DFT results

## MgPbHfTiO6 (space group F-43m, No. 216)
PBE results
computed smallest direct gap: 1.780 eV

## CdI2-type MgI2 (space group P-3m1, No. 164), +2.4% equibiaxial strain in (0001), other strain components zero
HSE06@PBE results
computed smallest direct gap: 4.438 eV

## SiGe (space group I-4m2, No. 119)
PBE+SOC results
formation energy: 0.32 eV per atom

## Ga6P5As (space group P-4m2, No. 115), uniaxial strain ε = -0.5% along [100]
revPBE results
hole mass (harmonic mean over directions): 0.207 m_e

## thallium fluoride TlF (space group Fm-3m, No. 225)
PBE results
volume: 22.9 Å³ per atom
measured: TlF (Pma2): volume 21.63 Å³/atom (diffraction)

## CoO2, sheet, +3.2% uniaxial strain in its plane, at right angles to a shortest lattice vector, other dimensions held
LDA results
remark: doubtful: the smearing may have much effect on the result
magnetic moment: 0.30 μB per atom

## NiAs-type MnSe (space group P63/mmc), +2% biaxial strain in the (0001) plane, other dimensions held
PBE results
lowest optical phonon at the zone centre (negative if imaginary): 69.56 cm⁻¹

## Fe2Co2BC (space group Pm, No. 6)
PBEsol results
shortest distance from C to its first shell of neighbours: 1.864 Å
longest distance from C to its first shell of neighbours: 1.919 Å

## L12 Mg3Sn
revPBE results
formation energy: -0.13 eV per atom

## A-La2O3, +1% equibiaxial strain in (0001), other strain components zero
PBEsol results
computed band gap: 3.70 eV
measured: unstrained La2O3 (P-3m1): band gap 6.0 eV

## palladium tantalum niobium selenide PdTaNbSe6 (space group Cm, No. 8), +1.5% (001) biaxial strain
r2SCAN+rVV10 results
density of states within about 0.2 eV of the Fermi level: 0.156 states/eV per atom
energy relative to the unstrained cell: 3.203 meV/atom
mean in-plane stress, positive in tension: 1.428 GPa

## Al2SbAs (space group P3m1, No. 156), at the lattice parameters of Ga2SbAs
PBE+D3(BJ) results
lowest optical phonon at the zone centre (negative if imaginary): 51.66 cm⁻¹

## GeP, nanosheet, biaxial in-plane strain ε = -2.4%
PET-OMat-S (machine-learned potential) results
energy relative to the unstrained cell: 11.27 meV/atom
mean in-plane stress, positive in tension: -2.494 N/m

## hafnium tungsten nitride HfWN2 (space group P4/mmm, No. 123)
HSEsol results
computed band gap: 0.00 eV

## Co5Cu (space group P-3m1)
RPBE results
remark: doubtful: it includes the strain energy of another functional's geometry
formation energy: 0.06 eV per atom

## PbSiGe2 (space group P3m1, No. 156)
r2SCAN+rVV10 results
density of states within about 0.2 eV of the Fermi level: 0.156 states/eV per atom

## HfW3S4O4 (space group Cmmm, No. 65), +0.75% (001) biaxial strain
optB88-vdW results
computed band gap: 0.00 eV

## WSeTe (space group P-6m2, No. 187)
PBE+D3(BJ) results
density: 9.887 g/cm³
mean distance to the nearest neighbour: 2.629 Å
lattice constant a: 3.380 Å
lattice constant c: 13.26 Å
mean distance from the W site to its 6 nearest neighbours: 2.629 Å

## tetragonal WSi2, -2.4% (001) biaxial strain
PW91 results
remark: without LO-TO splitting
highest zone-center phonon: 428 cm⁻¹
measured: WSi2 (I4/mmm): highest zone-centre phonon 450 cm⁻¹ (film, Raman scattering)

## body-centered tetragonal ZnO, +3% equibiaxial strain in (001), other strain components zero
vdW-DF-cx results
hole mass (harmonic mean over directions): 0.422 m_e
energy relative to the unstrained cell: 17.49 meV/atom
mean in-plane stress, positive in tension: 7.070 GPa
measured: unstrained ZnO (wurtzite, P63mc): hole mass 0.59 m_e

## barium copper nickel antimonide BaCuNiSb2 (space group I-4m2, No. 119)
PBE results
density of states within about 0.2 eV of the Fermi level: 0.420 states/eV per atom

## gallium aluminum phosphide Ga2AlP3 (space group P3m1, No. 156)
PBEsol+D3(BJ) results
hole mass (harmonic mean over directions): 0.246 m_e

## tantalum niobium silicide Ta2NbSi6 (space group C222, No. 21)
RPBE results
density of states within about 0.2 eV of the Fermi level: 0.335 states/eV per atom

## In3GaAsSb3 (space group Pmm2, No. 25), +5.4% shear, axes [100] and [010]
PBE results
energy relative to the unstrained cell: 4.417 meV/atom
shear stress: 0.813 GPa

## InTe (space group P63/mmc), +0.75% uniaxial strain along [11-20]
PBE0 results
computed smallest direct gap: 1.467 eV
measured: InTe (P63/mmc): band gap 2.1 eV (film, 1 layer, scanning tunnelling spectroscopy)

## niobium tantalum carbide NbTa5C6 (space group P-3m1, No. 164)
r2SCAN results
density: 13.30 g/cm³
mean distance to the nearest neighbour: 2.228 Å
lattice constant a: 3.155 Å
lattice constant c: 15.49 Å
mean distance from the Nb site to its 6 nearest neighbours: 2.249 Å

## titanium gallium tin germanide Ti2Ga2SnGe (space group P4mm, No. 99), -2.4% (001) biaxial strain
PBEsol results
volume: 17.0 Å³ per atom

## SrCd2Sb2 (space group P-3m1), on the lattice of SrMg2Sb2
HSE03 results
remark: doubtful: the step to a band edge, which was taken from another method's bands, may not hold here
computed band gap: 0.42 eV

## thorium silicide Th2Si (space group I4/mcm, No. 140)
r2SCAN results
density: 9.986 g/cm³
mean distance to the nearest neighbour: 3.092 Å
lattice constant a: 7.388 Å
lattice constant c: 5.997 Å
mean distance from the Si site to its 10 nearest neighbours: 3.110 Å

## cubic double perovskite ScPb2SbO6, +1.5% (001) biaxial strain
SevenNet-l3i5 (machine-learned potential) results
volume: 14.0 Å³ per atom

## alpha-quartz SiO2 (space group P3121, No. 152), +1% (11-20) biaxial strain
BKS (force field) results
energy relative to the unstrained cell: 0.877 meV/atom
mean in-plane stress, positive in tension: 1.083 GPa

## BaPbSn2O6 (space group P4/mmm)
r2SCAN results
remark: doubtful
lattice constant c: 8.211 Å
mean distance from the Sn site to its 6 nearest neighbours: 2.054 Å